Computed values

Task: estimate the DFT-PBEsol result for a (11-20)-oriented BaTlAs surface [P3m1] (11.5 Å thick).
Answer: calculated band-gap energy 0.4 eV

Q: What does DFT-r2SCAN give for HfZr7Au8In4 [Amm2]?
A: The calculated band-gap energy is 0.0 eV.

Task: estimate the HSE12+SOC result for the (100) surface of YCu2Zn [Pnma] (10.2 Å film).
Answer: calculated band-gap energy 0.0 eV

Q: What does HSE12s give for the (110) surface of TaNb9 [P4/mmm] (6.9 Å film)?
A: The calculated band-gap energy is 0.0 eV.

Q: What does DFT-HSE06 give for a (100)-oriented Mg<sub>2</sub>La<sub>2</sub>Sb<sub>2</sub>N surface [I4/mmm] (9.1 Å thick)?
A: The calculated band-gap energy is 0.2 eV.

Task: estimate the DFT-HSE06 result for a (100)-oriented Ti<sub>2</sub>IrSi<sub>2</sub> surface [P4/mbm] (12.2 Å thick).
Answer: calculated band-gap energy 0.0 eV

Q: What does DFT-PBEsol give for a (010)-oriented Ag<sub>2</sub>CdSiSeTe<sub>3</sub> surface [Cm] (8.8 Å thick)?
A: The calculated band-gap energy is 1.0 eV.

Task: estimate the DFT-r2SCAN result for a (110)-oriented YTaO<sub>4</sub> surface [I4<sub>1</sub>md] (12.2 Å thick).
Answer: calculated band-gap energy 4.1 eV
Measurements on bulk YTaO4 (phase not stated) find an optical gap of 5.1 eV (absorbance spectrum).

Task: estimate the DFT-HSE06 result for LiDySe2 [R-3m].
Answer: calculated band-gap energy 0.0 eV

Q: What does GAM give for a (110)-oriented Ba<sub>5</sub>Ga surface [P4/mmm] (11.7 Å thick)?
A: The calculated band-gap energy is 0.0 eV.

Task: estimate the DFT-r2SCAN result for a (110)-oriented ScTiIrNi surface [F-43m] (4.4 Å thick).
Answer: calculated band-gap energy 0.0 eV

Task: estimate the DFT-HSE06 result for a (010)-oriented PtAg surface [Pmmn] (11.8 Å thick).
Answer: calculated band-gap energy 0.0 eV

Q: What does mBEEF give for a (100)-oriented HfNb<sub>2</sub>N surface [P4/nmm] (9.7 Å thick)?
A: The calculated band-gap energy is 0.0 eV.

Task: estimate the HISS+SOC result for a (110)-oriented Pb<sub>4</sub>SSe<sub>2</sub>Te surface [P4/mmm] (9.2 Å thick).
Answer: calculated band-gap energy 0.3 eV

Task: estimate the DFT-HSE06 result for a (100)-oriented ordered HgS<sub>0.6</sub>Se<sub>0.4</sub> surface [C2] (14.2 Å thick).
Answer: calculated band-gap energy 1.4 eV

Task: estimate the HSEsol result for RuPt<sub>5</sub>Ag<sub>4</sub>Cu<sub>4</sub> [P1].
Answer: calculated band-gap energy 0.0 eV

Q: What does HSEsol give for a (010)-oriented orthorhombic Ti<sub>3</sub>Sn surface (15.6 Å thick)?
A: The calculated band-gap energy is 0.0 eV.

Task: estimate the HSE06+D3 result for AgGaP<sub>2</sub>Se<sub>6</sub> [P-31c].
Answer: calculated band-gap energy 1.5 eV
When AgGaP2Se6 (α, orthorhombic, Pbca) is measured, the band gap is 2.6 eV.

Q: What does DFT-r2SCAN give for stannite Cu2HgGeS4 [I-42m]?
A: The calculated band-gap energy is 0.3 eV.
When Cu2HgGeS4 (high-temperature orthorhombic, Pmn21) is measured, the band gap is 1.6 eV.

Q: What does HISS give for the (10-11) surface of Ta3Nb4Co6 [R-3m] (8.4 Å film)?
A: The calculated band-gap energy is 0.0 eV.

Q: What does DFT-PBEsol give for NbV<sub>4</sub>Pt<sub>5</sub> [P4/mmm]?
A: The calculated band-gap energy is 0.0 eV.

Q: What does DFT-r2SCAN give for a (010)-oriented Ti<sub>2</sub>CoNiSi<sub>2</sub> surface [Pmc2<sub>1</sub>] (6.9 Å thick)?
A: The calculated band-gap energy is 0.0 eV.

Q: What does HSEsol give for a (110)-oriented Ru<sub>2</sub>IrSi<sub>3</sub> surface [P4/mmm] (8.3 Å thick)?
A: The calculated band-gap energy is 0.0 eV.

Q: What does DFT-HSE06 give for the (11-20) surface of CaHgBr2 [R-3m] (6.2 Å film)?
A: The calculated band-gap energy is 4.1 eV.

Q: What does DFT-PBEsol give for a (010)-oriented Zr<sub>6</sub>C<sub>5</sub>O surface [C2/m] (4.9 Å thick)?
A: The calculated band-gap energy is 0.0 eV.

Task: estimate the r2SCAN+rVV10 result for the (001) surface of TaCo2B4 [Immm] (6.2 Å film).
Answer: calculated band-gap energy 0.0 eV

Task: estimate the DFT-r2SCAN result for a (100)-oriented GdRuSi surface [P4/nmm] (8.3 Å thick).
Answer: calculated band-gap energy 0.0 eV

Q: What does DFT-HSE06 give for a (001)-oriented Mg<sub>3</sub>RhGa<sub>2</sub> surface [Immm] (7.7 Å thick)?
A: The calculated band-gap energy is 0.0 eV.

Task: estimate the DD-RSH-CAM result for CaZrNb<sub>2</sub>O<sub>8</sub> [I-4m2].
Answer: calculated band-gap energy 6.0 eV

Q: What does WC give for Ti<sub>2</sub>NbSb [P4/mmm]?
A: The calculated band-gap energy is 0.0 eV.

Task: estimate the DFT-r2SCAN result for Pt2Pd2Ni5 [C2/m].
Answer: calculated band-gap energy 0.0 eV

Q: What does HISS give for the (110) surface of TiRu2Si [Fm-3m] (6.3 Å film)?
A: The calculated band-gap energy is 0.0 eV.
Experiment gives bulk TiRu2Si (Fm-3m) a band gap of 0.24 eV (polycrystal).